First-principles data

Cd$_{2}$NF (space group I4$_{1}$/amd, #141) was studied in DFT-PBEsol (remark: doubtful: the cell is unstable against strain in DFT), where its elastic stiffness coefficient c$_{11}$ equals 34.44 GPa, its elastic stiffness coefficient c$_{12}$ equals 265.3 GPa, its elastic stiffness coefficient c$_{13}$ equals 72.09 GPa, its elastic stiffness coefficient c$_{33}$ equals 65.11 GPa and its elastic stiffness coefficient c$_{44}$ equals 27.70 GPa.

Within PET-OMAD-S (machine-learned potential), AlSiP (space group P3m1) is found to have a volume per atom of 20.4 Å^3/atom.

BaInGe (space group C2/m, #12) was studied in DFT-PBEsol, where its volume per atom equals 28.4 Å^3/atom.

Within PET-MAD-S 1.6 (machine-learned potential), ordered In$_{0.75}$Al$_{0.25}$As$_{0.75}$P$_{0.25}$ (space group R3m, #160) is found to have an average κ$_{L}$ at 300 K of 17.31 W/(m·K), a κ$_{lat}$ ⊥ c at 300 K of 20.06 W/(m·K), a c-axis lattice thermal conductivity at 300 K of 11.81 W/(m·K) and an isotopically pure lattice thermal conductivity κ$_{pure}$ at 300 K, averaged over x, y and z of 17.33 W/(m·K).

CaMg$_{2}$Te$_{3}$ (space group Immm, #71) was studied in DFT-r2SCAN, where its minimum optical phonon frequency ω$_{min}$ at the Γ point (imaginary modes negative) equals 58.43 cm⁻¹.

SrNiF$_{6}$ (space group R-3m, #166) ((11-20) plane strained biaxially by -3%) was studied in DFT-HSE06, where its calculated electronic band gap equals 3.78 eV.

Mg$_{6}$NiPtPd$_{4}$ (space group I4/mmm, #139) was studied in MACE-MPA-0 (machine-learned potential) (remark: doubtful: it relaxed to a cell whose proportions differ from the given one's by over 8%), where its formation enthalpy equals -0.67 eV atom⁻¹.

Within DFT-PBEsol, CrRu$_{2}$Sn (space group R-3m, #166) is found to have a magnetic moment of 0.00 μB/atom.

Within PET-OMAD-S+D3(BJ) (machine-learned potential), AsTe$_{2}$ (space group C2/m, #12) (cell parameters taken from SbTe$_{2}$) is found to have a minimum optical phonon frequency ω$_{min}$ at the Γ point (imaginary modes negative) of 13.53 cm⁻¹.

ordered In$_{0.2}$Al$_{0.8}$As$_{0.4}$Sb$_{0.6}$ (space group Cm, #8) (uniaxially strained by +2% along [010], zero transverse strain) was studied in DFT-PBEsol, where its calculated minimum direct energy gap equals 0.791 eV.

CuPN$_{2}$ (space group I-42d, #122) ((110) plane strained biaxially by -2.4%) was studied in DFT-r2SCAN, where its cell parameter a equals 4.455 angstrom, its unit-cell edge length c equals 7.508 angstrom, its crystal density equals 5.468 g/cm3, its mean nearest-neighbour (NN) spacing equals 1.735 angstrom, its minimum first-shell coordination distance d$_{min}$ of P equals 1.633 angstrom and its maximum first-shell bond length around phosphorus equals 1.639 angstrom. Measurements on unstrained CuPN2 (I-42d) find a = 4.503, c = 7.616 Å (powder X-ray diffraction).

HfWSi$_{2}$C$_{4}$ (space group P3m1, #156) was studied in DFT-r2SCAN, where its volume per atom equals 12.3 Å^3/atom.